Compound  Symmetry  Functional  Result  expt.
MnCoPt2  I-4m2  r²SCAN+rVV10  max. atomic moment 3.91 μ_B; magnetization 0.47 T; unsigned degree of spin polarisation at EF 39 %; min(E_non-FM) − EFM -139 meV per magnetic atom  -
Na7Mn2Cl9F2  C2/m  r²SCAN+U  net magnetic moment μ 0.00 μB per atom  -
Si(OH)4  I4_1/a  r²SCAN+rVV10  mean atomic volume 10.3 Å^3/atom  -
ordered Cs0.5Na0.5I0.5Br0.5  P4/nmm  hybrid DFT (HSE06)  mean atomic volume 43.4 Å^3/atom  -
RbEuAs2O7  R3  the Hubbard-I limit (on PBEsol, with multiplets scaled to measurement)  rare-earth valence (Hubbard-I) 3; CT energy (filled bands → 4f) 3.56 eV  -
Ba2MgF6  I4/mmm  DFT (r2SCAN)  D_calc 5.14 g/cm^3; energy above the lowest-energy combination of other phases 6 meV per atom; cohesive energy of the solid 5.30 eV per atom  -
Sc2Co3Si  P6_3/mmc  DFT (r2SCAN)  shear modulus G 65 GPa; Young's modulus (Y) 169 GPa  -
Mn3Si  P63/mmc  DFT-PBE  bulk modulus B0 192 GPa  -
Sr2MnInO5  Ima2  DFT (r2SCAN)  mean atomic volume 13.8 Å^3/atom  -
double perovskite Ba2NiMoO6  Fm-3m  DFT-PBE  max. atomic moment 1.54 μ_B; magnetization 0.00 T; min(E_non-FM) − EFM -55 meV per magnetic atom  ordered moment = 2.04 μB (for Ni, by neutron diffraction, on a powder)
PrNbO4  C2/c  DFT-PBEsol  formation energy from the elements -3.15 eV per atom  -
NaVTeO6  P2_1  DFT (r2SCAN)  mean atomic volume 12.0 Å^3/atom  -
MnF3  I4_1/a  r²SCAN+U  D_calc 2.65 g/cm^3; energy above the lowest-energy combination of other phases 20 meV per atom  MnF3 (triclinic, distorted rhombohedral, P-1): density = 3.66 g/cm³ (powder, X-ray diffraction)
CeTaN3  Pnma  DFT (r2SCAN)  net magnetic moment μ 0.00 μB per atom  -
alpha-Zr2N2S  -  DFT-PBE  net magnetic moment μ 0.00 μB per atom  -
LaCu2  P6/mmm  DFT (r2SCAN)  bulk modulus B0 72 GPa  -